Simulation summary

Formula & Symmetry & System & Theory & Remark & Result & lab value \\
\hline
NdHO & P-62m & - & HSE06 & 4f levels left out & theoretical least direct gap 4.77 eV & - \\
CaBe2Si2 & I4/mmm & - & r²SCAN & - & density 2.52 g/cm³; cohesive energy 4.06 eV/atom; states at Fermi level 0.186 per eV per atom & - \\
Sr2CuSbO6 & P-1, triclinic & - & r²SCAN & - & largest atomic moment 0.99 μB; magnetisation 0.00 T; lead of parallel spins over the best other order -54 meV per magnetic atom & - \\
scacchite (MnCl2) & R-3m & - & r2SCAN+U+rVV10 & - & theoretical least direct gap 4.03 eV & - \\
Cs2VO3 & Cmcm, orthorhombic & - & a test of r2SCAN+U's magnetic order (no splitting calculated) & - & mean altermagnetic splitting in HSE06 0.000 eV & - \\
Y2Ir3Si5 & Cmc21, orthorhombic & - & r²SCAN & - & volume 16.4 Å³ per atom & - \\
CaCrF6 & R-3 & - & r²SCAN & - & volume 14.3 Å³ per atom & volume 14.54 Å³/atom (diffraction) \\
Cu2IrO3 & C2/m, monoclinic & - & r2SCAN+rVV10 & - & largest atomic moment 0.74 μB; magnetisation 0.17 T; size of the spin polarisation at Fermi level 86 %; lead of parallel spins over the best other order 23 meV per magnetic atom & - \\
K2AgCuF6 & P21/c, monoclinic & - & r2SCAN+rVV10 & - & theoretical band gap 0.36 eV & - \\
barium chromate(V) (Ba3Cr2O8) & C2, monoclinic & - & r²SCAN & - & largest atomic moment 0.75 μB; magnetisation 0.11 T; lead of parallel spins over the best other order 2 meV per magnetic atom & - \\
Bi2ZnO2Cl4 & P-4m2 & - & r2SCAN+rVV10 & - & formation energy -1.47 eV per atom & - \\
K5CuO2I2 & Pbam, orthorhombic & - & r²SCAN & - & magnetic moment 0.00 μB per atom & - \\
Ba2SnAs2S6 & P-3, trigonal & - & r²SCAN & - & volume 28.0 Å³ per atom & - \\
Zr2SnO2Se4 & R-3m, rhombohedral & - & r2SCAN+rVV10 & - & theoretical least direct gap 1.45 eV & - \\
Mg2RhH5 & P4/nmm & - & r²SCAN & - & formation energy -0.38 eV per atom & - \\
Nb4Co5Sb5 & I-4 & - & PBE & - & magnetic moment 0.00 μB per atom & - \\
RbY2H7 & P-3m1, trigonal & - & PBE & - & density 3.86 g/cm³; cohesive energy 2.89 eV/atom & - \\
thallous iodide (TlI) & F-43m, cubic & - & r2SCAN+rVV10 & - & magnetic moment 0.00 μB per atom & - \\
NH4FeF4 & I-4c2 & - & r2SCAN+rVV10 & - & largest atomic moment 3.96 μB; magnetisation 0.00 T; lead of parallel spins over the best other order -132 meV per magnetic atom & - \\
Na5NiS4 & I-42m & - & r2SCAN+rVV10 & - & volume 22.5 Å³ per atom & - \\
KCrSe & P4/nmm, tetragonal & - & HSE06 & - & theoretical least direct gap 0.42 eV & - \\
A15 Nb3Si & Pm-3n, cubic & - & r²SCAN & - & magnetic moment 0.00 μB per atom & - \\
GdScSb & P4/nmm, tetragonal & - & r2SCAN+rVV10 & - & theoretical band gap once filled with F 0.00 eV & - \\
α-molybdic oxide & Pnma, orthorhombic & - & r2SCAN+U & - & volume 13.0 Å³ per atom & volume 12.69 Å³/atom (diffraction) \\
ThFe4P12 & Im-3 & gap: HSE06, wavelength: 589, thickness: 500 & r²SCAN & - & theoretical Kane energy of the transition across the least direct gap 0.00 eV & - \\
calcite-type vanadium(III) borate & R-3c, rhombohedral & - & r2SCAN+U fit to orders & - & magnon bandwidth by the fit to orders 43 meV; Curie-Weiss temperature by the fit to orders 79 K; spin-wave stiffness by the fit to orders 43 meV Å² & - \\
Cs3NiO2(O2) & P-1, triclinic & - & r2SCAN+U & - & density 4.79 g/cm³; energy above competing phases 34 meV/atom & - \\
Mg3TeS2 & Cc & - & r2SCAN+rVV10 & - & theoretical band gap 2.91 eV & - \\
CaGaSnH & P3m1, trigonal & - & PBE & - & volume 20.7 Å³ per atom & volume 20.68 Å³/atom (diffraction) \\
NaCa2AuO4 & P4/m & - & r²SCAN & - & formation energy -1.98 eV per atom & - \\
ScPt2Ga & Fm-3m, cubic & - & PBE & - & density 12.71 g/cm³; cohesive energy 5.40 eV/atom; states at Fermi level 0.45 per eV per atom & - \\
BiCd2VO6 & Cmc21, orthorhombic & - & r2SCAN+rVV10 & - & bulk modulus 109 GPa & - \\